Simulation summary

Formula, Symmetry, System, Functional, Remark, Result, experiment
Ca4 Mg3, "R3̄, rhombohedral", -, DFT (r2SCAN), -, net spin moment 0.00 μ_B/atom, -
ZnAl2O4 spinel, Fd-3m, -, DFT (r2SCAN), -, enthalpy of formation -2.91 eV atom⁻¹, "formation enthalpy = -2067 kJ/mol, or -3.06 eV/atom (cubic)"
W2CuAl5, P4/mmm, -, DFT-PBEsol, -, G 111 GPa; Young's modulus 272 GPa, -
Ga4 Rh5 Ta1, "R3̄m, rhombohedral", -, DFT (r2SCAN), -, calculated electronic band gap 0.00 eV, -
As4 Cd1 Ga2 Sn1, "I4̄, tetragonal", -, r2SCAN+rVV10, -, Wulff-shape surface energy Σγ_hkl A_hkl/ΣA_hkl 0.78 J/m^2; largest {hkl} Wulff area fraction 52 %; degree of flatness of the equilibrium particle shape 1; Wulff shape elongation 1; sphericity (Wulff construction) 0.95; formation energy E_f of 5 nm NPs -0.138 eV atom⁻¹, -
Cd1 Cu1 Zr1, "Cmcm, orthorhombic", -, DFT (r2SCAN), the magnetic order is undecided, largest local moment 0.28 μ_B; μ_0M_s 0.00 T; absolute spin polarisation at the Fermi level 0.00 %; magnetic energy difference ΔE = E_other − E_FM (lowest-energy other order) -1 meV per magnetic atom, -
Bi1 Mn1 O3, "C2/c, monoclinic", -, r2SCAN+rVV10, -, largest local moment 3.79 μ_B; μ_0M_s 0.78 T; magnetic energy difference ΔE = E_other − E_FM (lowest-energy other order) 52 meV per magnetic atom, "saturation moment per atom = 0.784 μB (monoclinic distorted perovskite, magnetization); Bi1 Mn1 O3 (monoclinic perovskite, C2): ordered moment = 3.2 μB (for Mn, 20 K, neutron powder diffraction)"
Ba6 Ce1 O8, "Fm3̄m, cubic", -, "G0W0 from r2SCAN, before the exciton", -, one-shot GW bandgap before subtracting the exciton binding energy 4.64 eV, -
In3 Se4, "R3̄m, rhombohedral", -, DFT-PBEsol, -, G 17 GPa; Young's modulus 44 GPa, -
Al4 Co1, "Cmmm, orthorhombic", interstitial N atom, DFT (r2SCAN), -, binding energy of an extra nitrogen atom to the host lattice 0.76 eV; relaxation volume of one N interstitial 13.4 Å3; change in total magnetic moment of the cell on adding one N atom 0.00 μ_B, -
Bi2 Pb1 Se4, "R3̄m, rhombohedral", -, "the RPA on parting layers (on PBEsol's orbitals, with r2SCAN+rVV10's spacing and relaxation)", -, RPA exfoliation energy 16.7 meV Å⁻², -
Cu12 Ni5 Sr2, "R3̄m, rhombohedral", -, DFT (r2SCAN), -, enthalpy of formation -0.01 eV atom⁻¹, -
ilmenite-type MgTiO₃, -, (011̄2) surface, DFT (r2SCAN), -, surface energy 1.34 J/m^2, -
MgCrO4, C2/m, "(110) surface, no spin", DFT (r2SCAN), -, surface energy 0.35 J/m^2, -
C4 Sc3, "P4/mnc, tetragonal", interstitial Cl atom, DFT (r2SCAN), with one C atom pushed out of its site, relaxation volume of one Cl interstitial 24.8 Å3, -
Sc2ZrO, Cmmm, (110) surface, r2SCAN+rVV10, -, E_vac − E_F 3.61 eV, -
Ag1 In1 Mg2 S4, "Pmn2₁, orthorhombic", -, hybrid DFT (HSE06), -, "calculated smallest direct band-gap energy E_g,dir 2.88 eV", -
Fe3 Ga1 N1, "R3̄m, rhombohedral", (101̄0) surface, DFT (r2SCAN), -, surface energy 1.59 J/m^2, -
Bi7 O18 Ta3, "P1, triclinic", Sn on the Bi site, the study of a defect in HSE06 (with r2SCAN's lattice and size correction), -, HSE06 donor ionization energy 1.17 eV; defect acceptor ionization energy E_A − E_V calculated with HSE06 2.52 eV; deepest defect level from the nearest band edge (HSE06) 1.17 eV, -
Al1 As1 O3, "Pnma, orthorhombic", -, HSE06+D3, -, "calculated smallest direct band-gap energy E_g,dir 5.01 eV; calculated E_g^SOC 4.88 eV; ρ_calc 5.22 g/cm^3; energy relative to competing phases 223 meV/atom", -
YNi2Ge2, I4/mmm, (001) surface, "RPA, on RPBE's structures", -, E_ads^RPA(CO) -0.55 eV, -
H2 Mg2 O3, "P3̄m1, trigonal", -, r2SCAN+rVV10, -, enthalpy of formation -2.20 eV atom⁻¹, -
Ca6 O8 Ti1, "Fm3̄m, cubic", -, "r2SCAN+U (on a learned potential's structures, which DFT didn't relax again where its forces were small, with any size correction from that potential's own relaxations)", -, diffusion barrier of interstitial copper along the most favourable path 3.302 eV, -
Cs2Ag2SnTe4, C222, -, r2SCAN+rVV10, -, average volume per atom 37.4 Å³/atom, -
Ge1 Te1 Zr1, "P4/nmm, tetragonal", -, DFT (LDA), -, Wulff-shape surface energy Σγ_hkl A_hkl/ΣA_hkl 0.69 J/m^2; largest {hkl} Wulff area fraction 59 %; degree of flatness of the equilibrium particle shape 3.2; Wulff shape elongation 1; sphericity (Wulff construction) 0.74; formation energy E_f of 5 nm NPs -0.742 eV atom⁻¹, -
Cu1 K1 O2, "Cmcm, orthorhombic", -, DFT (r2SCAN), -, net spin moment 0.00 μ_B/atom, -
Na2AgF4, P21/c, (11-2) surface, DFT (r2SCAN), -, surface energy 0.38 J/m^2, -
Hf1 Se1 Te1, "P3m1, trigonal", -, r2SCAN+rVV10, -, G 22 GPa; Young's modulus 53 GPa, -
SmErO3, Pnma, -, DFT (r2SCAN), -, G 72 GPa; Young's modulus 188 GPa, -
ordered Zr₄.₅Ti₀.₅In, "P4/mmm, tetragonal", -, DFT (r2SCAN), -, average volume per atom 22.2 Å³/atom, -
Ge4 Pt4 Rb1, "I4/m, tetragonal", (310) surface, DFT (r2SCAN), -, E_vac − E_F 3.78 eV, -
Bi1 Cd2 O6 Sb1, "R3, rhombohedral", -, DFT (r2SCAN), -, enthalpy of formation -1.40 eV atom⁻¹, -